First-principles data

B2NP (No. 156), ε_[1-100] = +1%, uniaxial by DFT-LDA (remark: without LO-TO splitting) => top optical phonon 1008 cm-1
CeMoSi (No. 129) by MACE-MPA-0 (machine-learned potential) => volume 20.2 Å³/atom
GeSb2O6 (No. 162) by DFT-LDA => elastic constant C13 69.57 GPa, elastic constant C33 109.3 GPa, elastic constant C44 43.73 GPa, Poisson's ratio (Hill average) 0.311, longitudinal speed of sound in a polycrystal 5.530 km/s, transverse speed of sound in a polycrystal 2.894 km/s
GaB3N2P2 (No. 8), -1% equibiaxial strain in (001) by PBE+D3(BJ) => volume 10.8 Å³/atom
Ta6CN2 (No. 149), +2.4% [0001] uniaxial strain, lateral dimensions fixed by PET-OMAD-S (machine-learned potential) => energy relative to the unstrained cell 9.879 meV/atom, uniaxial stress, positive in tension 9.590 GPa
AlCl3 (No. 148), lattice parameters set to FeCl3 values by DFT-LDA => mean electron mass 0.47 m_e
LuAl3O6 (No. 146) by GGA-PBE (remark: doubtful) => calculated smallest direct gap 4.970 eV
Ba4PdO6 (No. 167), (10-10) biaxial strain, ε_∥ = +2.4%, ε_⊥ = 0 by HSE06@PBE => calculated smallest direct gap 2.895 eV
AlGaNAs (No. 6) by GGA-PBEsol => calculated band gap 0.00 eV
RuTiS4 (No. 65), P = 5 GPa by GGA-PBEsol => volume 17.3 Å³/atom
cubic BaZrO3 (No. 221), ε_[111] = +0.8%, uniaxial by GW (G0W0 from PBE) => calculated band gap 4.62 eV; vs observed: unstrained BaZrO3 (cubic perovskite, Pm-3m): band gap = 4.8 eV (powder, UV-visible spectroscopy)
Sn5SbAs6 (No. 8) by GGA-PBE => mean distance from the Sn site to its 6 nearest neighbours 3.080 Å
Mg2CdZnO4 (No. 123), P = 3 GPa by GGA-PBE => volume 11.0 Å³/atom
ordered Mg0.4Zn0.6S (No. 160) by MACE-MPA-0 (machine-learned potential) => volume 21.4 Å³/atom
ordered Nb0.5Ta0.5W (No. 10), -2.4% equibiaxial strain in (001) by r²SCAN => longest distance from W to its first shell of neighbours 2.893 Å, strain normal to the (001) plane 3.408 %
TaNb3P4 (Pmm2), -1.2% biaxial strain in the (010) plane by r²SCAN => energy relative to the unstrained cell 5.137 meV/atom, mean in-plane stress, positive in tension -4.224 GPa